Formula & Space group & System & Theory & Remark & Result & observed \\
\hline
CsCl-type CsI & Pm-3m & at 0.5 GPa & DFT-LDA & without LO-TO splitting & highest zone-center phonon 74 cm-1 & CsI (Pm-3m) at ambient pressure: highest zone-centre phonon = 63.71 cm⁻¹ (measured phonon dispersion) \\
In$_{4}$N$_{2}$PAs & I$\bar{4}$, No. 82 & ε$_{biax}$ = +1.5% in the (001) plane & DFT (PBEsol) & - & volume 20.5 Å³/atom & - \\
Ag4CuAu3As4 & I-42m & - & DFT (PBEsol) & - & volume 17.9 Å³/atom & - \\
CoPt8 & I4/mmm & - & PBEsol+SOC & - & magnetic moment 0.41 μB/atom & - \\
ordered Sr$_{0.25}$Ca$_{0.75}$O & Pm$\bar{3}$m, No. 221 & ε$_{biax}$ = +3% in the (001) plane & rigid-ion Morse (force field) & - & energy relative to the unstrained cell 18.25 meV/atom; mean in-plane stress, positive in tension 6.148 GPa & - \\
ScPdNiIn & F$\bar{4}$3m, No. 216 & - & MACE-MPA-0 (machine-learned potential) & without LO-TO splitting & highest zone-center phonon 190 cm-1 & - \\
Ca$_{3}$CdF$_{8}$ & Pm$\bar{3}$m, No. 221 & - & DFT (PBEsol) & doubtful: two programs disagree under PBEsol & mean lattice thermal conductivity at 300 K 4.609 W/(m K); mean lattice thermal conductivity at 300 K with a single isotope of each element 4.625 W/(m K) & - \\
HfTiSn & I4mm, No. 107 & - & DFT (PBEsol) & - & elastic constant C44 91.72 GPa; Drude plasma energy (mean over directions) 2.506 eV; Drude plasma energy (in the basal plane) 2.133 eV; Drude plasma energy (along c) 3.122 eV; resistivity times mean free path, ρλ (mean over directions) 23.89 10⁻¹⁶ Ω m²; resistivity times mean free path, ρλ (in the basal plane) 32.74 10⁻¹⁶ Ω m² & - \\
Cu$_{3}$Ag & I4/mmm, No. 139 & - & r2SCAN meta-GGA & - & calculated band gap 0.00 eV & - \\
ordered Ge$_{0.5}$Si$_{0.5}$C & P$\bar{6}$m2, No. 187 & under an applied pressure of 3 GPa & r2SCAN+D3(BJ) & - & lattice constant a 3.135 Å; lattice constant c 6.486 Å; density 3.753 g/cm³; mean distance to the nearest neighbour 1.810 Å; shortest distance from Ge to its first shell of neighbours 1.810 Å; longest distance from Ge to its first shell of neighbours 1.810 Å & - \\
BeO & I4/m & +1.5% biaxial strain in the (001) plane & DFT (PBEsol) & - & lowest optical phonon at the zone centre (negative if imaginary) 246.3 cm⁻¹; mean lattice thermal conductivity at 300 K 94.41 W/(m K); lattice thermal conductivity across the c axis at 300 K 79.44 W/(m K); lattice thermal conductivity along the c axis at 300 K 124.3 W/(m K); mean lattice thermal conductivity at 300 K with a single isotope of each element 94.72 W/(m K) & unstrained BeO (P63mc): thermal conductivity = 250 W/(m K) (substrate); unstrained BeO (bromellite, P63mc): thermal conductivity = 370 W/(m K) (in the basal plane); unstrained BeO (wurtzite, P63mc): thermal conductivity = 250 W/(m K) (ceramic) \\
BaHCl$_{2}$ & P2/m, No. 10 & - & DFT (PBEsol) & - & static dielectric constant 8.3 & - \\
Sr$_{2}$MgS$_{3}$ & P$\bar{3}$m1, No. 164 & - & r2SCAN0+SOC & - & calculated smallest direct gap 5.176 eV & - \\
Mg3PBr3 & Pm-3m & - & r2SCAN meta-GGA & without LO-TO splitting & highest zone-center phonon 250 cm-1 & - \\
NaLi2Ac3Sb3H3 & R3 & - & DFT (PBEsol) & - & electron effective mass 0.28 m_e & - \\
BeZnTe$_{2}$ & Pmn2$_{1}$, No. 31 & uniaxial ε_[001] = +2.4%, ε$_{⊥}$ = 0 & DFT (PBEsol) & - & static dielectric constant 10.3 & - \\